First-principles data

With MACE-MPA-0 (machine-learned potential), we obtain for cubic ReO3 (relaxed from Im-3) a formation enthalpy of -1.81 eV atom⁻¹. In experiments on it, the formation enthalpy is -588.9 kJ/mol (298 K, Barin thermochemical tables).

Calculations on L21 Co2FeAl with PBE yield a unit-cell parameter a of 5.711 angstrom, a theoretical density of 7.157 g cm⁻³, an average nearest-neighbor distance of 2.473 angstrom, a minimum distance from Co to its nearest neighbors of 2.473 angstrom and a maximum distance from Co to its first-shell neighbors of 2.473 angstrom. Experiment gives it a = 5.731 Å (polycrystal, XRD).

With PBEsol, we obtain for TaNb2C3 (P-3m1) a near-Fermi-level density of states (DOS, window half-width ≈ 0.2 eV) of 0.317 states/eV per atom.

With PBEsol, we obtain for hexagonal TaNb3N4 (P-6m2, no. 187) (under uniaxial strain of +1.5% in the [0001] direction) an average Poisson strain of -0.264 %.

With GFN1-xTB (tight binding), we obtain for trigonal Ga3PAs2 (P3m1, no. 156) (remark: without LO-TO splitting) a maximum zone-center phonon frequency (no LO-TO splitting) of 312 cm^-1.

With PET-MAD-S 1.6 (machine-learned potential), we obtain for hexagonal Cs3FBr2 (P-6m2, no. 187) a formation enthalpy of -2.30 eV atom⁻¹.

With LDA, we obtain for CaZn2 (Imma) (at 2 GPa) a near-Fermi-level density of states (DOS, window half-width ≈ 0.2 eV) of 0.484 states/eV per atom.

With PBEsol, we obtain for orthorhombic SrCaZrPtO6 (Pmmm, no. 47) an atomic volume of 13.0 A^3/atom.

With GFN1-xTB (tight binding), we obtain for rhombohedral Ge3Si7 (R3m, no. 160) (-0.8% isotropic strain within the (010) plane) (remark: doubtful: the gap is so narrow that the bands may be inverted) a me* of 0.35 m_e.

Calculations on Ge4C (I-4m2) with r2SCAN yield a formation enthalpy of 0.42 eV atom⁻¹.

With PBEsol, we obtain for α-NaS an E − E(P63/mmc) of -0.28 meV atom⁻¹.

With LDA, we obtain for alpha-GeSe (Pnma) (-0.8% biaxial strain in the (100) plane) a strain energy per atom of 1.306 meV atom⁻¹ and a mean in-plane normal stress in the tension-positive convention of -0.976 GPa.

Calculations on trigonal VReSTe3 (P3m1, no. 156) (under 1 GPa) with PBE+D3(BJ) yield a near-Fermi-level density of states (DOS, window half-width ≈ 0.2 eV) of 0.767 states/eV per atom.

With GW (G₀W₀@PBEsol), we obtain for anatase TiO2 (I41/amd) a theoretical energy gap of 3.68 eV. In experiments on it, the band gap is 3.2 eV (anatase, bulk).

Calculations on Na5Mn4FeO10 (R-3m) with PBE+U yield a formation enthalpy of -1.91 eV atom⁻¹.

With rev-vdW-DF2, we obtain for ZnSnO3 (R3m) (+2.4% biaxial strain in the (0001) plane) (remark: without LO-TO splitting) a maximum zone-center phonon frequency (no LO-TO splitting) of 545 cm^-1.

With PET-OMat-S (machine-learned potential), we obtain for L10 FePt (P4/mmm, no. 123) an elastic stiffness c44 of 191.1 GPa, a polycrystalline Poisson's ratio ν (Hill average) of 0.258, a polycrystalline longitudinal sound velocity of 5.262 km/s, a shear sound speed (polycrystalline) of 3.005 km/s and a Debye temperature derived from elastic moduli of 422.7 K. As measured, FePt (L1_0, P4/mmm) has a Debye temperature of 340 K (correlated Debye model).

With GFN1-xTB (tight binding), we obtain for hcp Pt (P6_3/mmc, no. 194) (remark: doubtful: it relaxed to a cell whose proportions differ from the given one's by over 8%) a GH of 30.22 GPa, a Hill Young's modulus EH of 85.03 GPa, an elastic stiffness c11 of 348.7 GPa, an elastic stiffness c12 of 144.2 GPa, an elastic stiffness c13 of 133.4 GPa and an elastic stiffness c33 of 122.6 GPa. In experiments on Pt (Fm-3m), the shear modulus is 61 GPa (polycrystal, 291 K, pure, cast) and the Young's modulus is 165 GPa (298 K).

With GW (G₀W₀@PBEsol), we obtain for tetragonal Sr2TiSnO6 (P4mm, no. 99) (+2.25% isotropic strain within the (001) plane) a theoretical min. direct gap of 5.071 eV.

Calculations on hexagonal Sm3FeAlS7 (P6_3, no. 173) with PBE yield a unit-cell parameter a of 9.791 angstrom and a lattice constant c of 6.165 angstrom.

With rigid-ion Morse (force field), we obtain for clinoenstatite (MgSiO3) (P21/c) (-0.8% biaxial strain in the (010) plane) an atomic volume of 10.6 A^3/atom. In the lab, unstrained MgSiO3 (P21/c) shows a volume of 10.46 Å³/atom (diffraction).

Calculations on trigonal HfW2N3 (P-3m1, no. 164) (lattice fixed to that of HfNb2N3) with LDA yield a near-Fermi-level density of states (DOS, window half-width ≈ 0.2 eV) of 0.413 states/eV per atom.

With PBE, we obtain for Pd2CuSn (P-6m2) an atomic volume of 18.7 A^3/atom.

With rev-vdW-DF2, we obtain for hexagonal WSbI (P-6m2, no. 187) a formation enthalpy of 0.45 eV atom⁻¹.